- BaFe<sub>12</sub>O<sub>19</sub> (P6<sub>3</sub>/mmc, No. 194): PBE+U (remark: the highest polar mode's) zone-centre transverse optical phonon frequency 638 1/cm
- xenotime YPO<sub>4</sub> (I4<sub>1</sub>/amd, No. 141): BLYP frequency of the highest optical mode at Γ with LO–TO splitting 1114 1/cm
- RTA (RbTiO(AsO<sub>4</sub>)): PBE optical dielectric constant 3.79
- bismuthinite (Bi<sub>2</sub>S<sub>3</sub>): BEEF-vdW cell volume per atom 27.4 Å3/atom [experiment: volume 25.36 Å³/atom (diffraction)]